Simulation summary

GGA-PBEsol run on Li3CuI4 (Amm2) finished: average volume per atom = 30 Å3/atom
MACE-MPA-0 (machine-learned potential) run on barium lithium nickel fluoride BaLiNiF₆ (C2, no. 5) (remark: doubtful) finished: average volume per atom = 15 Å3/atom
SevenNet-l3i5 (machine-learned potential) run on Fe₃InCd₂ intermetallic (P4/mmm, no. 123) finished: average volume per atom = 16 Å3/atom
GGA-PBEsol run on SnCdAg₂STe₃ (Cc, no. 9) finished: average volume per atom = 30 Å3/atom
PET-OMat-S (machine-learned potential) run on IrGa₂Al₆ intermetallic (P6̄2m, no. 189) finished: average volume per atom = 17 Å3/atom
GGA-PBEsol run on PtLi₅ intermetallic (C2/m, no. 12) finished: average volume per atom = 16 Å3/atom
GGA-PBEsol run on TiSiC₂ (P6₃mc, no. 186), [112̄0] axis strained uniaxially by +0.75% finished: average volume per atom = 12 Å3/atom
r²SCAN run on Sn₂Si₂CGe₃ (Cmm2, no. 35) finished: average volume per atom = 21 Å3/atom
HSE run on ordered ZnSi₀.₇₅Ge₀.₂₅O₃ (P1̄, no. 2), external pressure of 5 GPa finished: average volume per atom = 8 Å3/atom
r2SCAN+D3(BJ) run on Sn₃S₄Te₂ (P3m1, no. 156) finished: average volume per atom = 26 Å3/atom
GFN1-xTB (tight binding) run on MoW8 (I4/mmm) finished: average volume per atom = 17 Å3/atom
rev-vdW-DF2 run on MgPd₆Ga intermetallic (P4/mmm, no. 123) finished: average volume per atom = 15 Å3/atom
r²SCAN run on NiSrSb₂O₆ (R3, no. 146) finished: average volume per atom = 15 Å3/atom
HSE06+D3(BJ) run on C₆H₆N₂O₂Te (P1̄, no. 2), external pressure of 0.5 GPa finished: average volume per atom = 11 Å3/atom
GGA-PBEsol run on Mo2IrO6 (P-3m1), at 5 GPa (remark: not the ground state) finished: average volume per atom = 10 Å3/atom
r²SCAN run on Ti₆Si₂BC (C2/m, no. 12), under biaxial strain of +2% in the (001) plane finished: average volume per atom = 14 Å3/atom
GGA-PBEsol run on CuBSeS (P4̄, no. 81) finished: average volume per atom = 15 Å3/atom
GGA-PBEsol run on CoPt₂ intermetallic (I4/mmm, no. 139), under biaxial strain of -1% in the (001) plane finished: average volume per atom = 14 Å3/atom
MEAM (force field) run on V₂Pt₃ intermetallic (Immm, no. 71), external pressure of 1.5 GPa finished: average volume per atom = 14 Å3/atom
rev-vdW-DF2 run on Na4SrTe2F2 (P4/mmm), at 4 GPa finished: average volume per atom = 24 Å3/atom
GGA-PBEsol run on Sc₅As₄Se (I4/m, no. 87) finished: average volume per atom = 20 Å3/atom
HSE run on Heusler-type Mn₃Si (remark: doubtful: the run may have ended in a false, metastable or unconverged electronic or spin state) finished: average volume per atom = 11 Å3/atom [lab value: volume 11.71 Å³/atom (diffraction)]
r2SCAN+rVV10 run on La4PbAsTe2 (P2/m) finished: average volume per atom = 33 Å3/atom
HSE run on Mg3As2 (C2/m) finished: average volume per atom = 22 Å3/atom [lab value: Mg3As2 (Pn-3m): volume 22.70 Å³/atom (diffraction)]
GGA-PBEsol run on SnIn₅AsP₂Te (P1, no. 1) finished: average volume per atom = 30 Å3/atom
r2SCAN+D3(BJ) run on AsSe (Cmc2₁, no. 36), external pressure of 4.5 GPa finished: average volume per atom = 21 Å3/atom [lab value: AsSe (P21/c) at ambient pressure: volume 26.63 Å³/atom (diffraction)]
GGA-PBEsol run on iron aluminum indium silicide Fe₃AlInSi₃ (P1̄, no. 2) finished: average volume per atom = 13 Å3/atom
r²SCAN run on TiVAl intermetallic (I4mm, no. 107) (remark: doubtful) finished: average volume per atom = 16 Å3/atom
r2SCAN+SOC run on Zr2GeC MAX phase (P63/mmc) finished: average volume per atom = 17 Å3/atom
r²SCAN run on Al4B3As7 (R3m) finished: average volume per atom = 19 Å3/atom
MS-B86bl run on manganese iron gallium oxide Mn₆FeGaO₂ (Fm3̄m, no. 225) finished: average volume per atom = 12 Å3/atom
optB86b-vdW run on barium copper bismuth antimonide Ba₂Cu₂BiSb (P4̄m2, no. 115) finished: average volume per atom = 30 Å3/atom